Computed values

According to DFT-PBEsol, Ba2S3 [P-1, triclinic] has an ε_∞ (isotropic average) of 6.363 and a polarization-averaged long-wavelength refractive index of 2.522.
As measured, unstrained ZnTe (zinc blende, F-43m) has a highest zone-centre phonon of 177 cm⁻¹ (single crystal, 300 K, off-resonance Raman). According to DFT-PBEsol, zinc telluride (ZnTe) [F-43m, cubic] (+1.5% [001]/[110] shear strain) (remark: without LO-TO splitting) has a highest Γ-point phonon frequency of 187 cm^-1.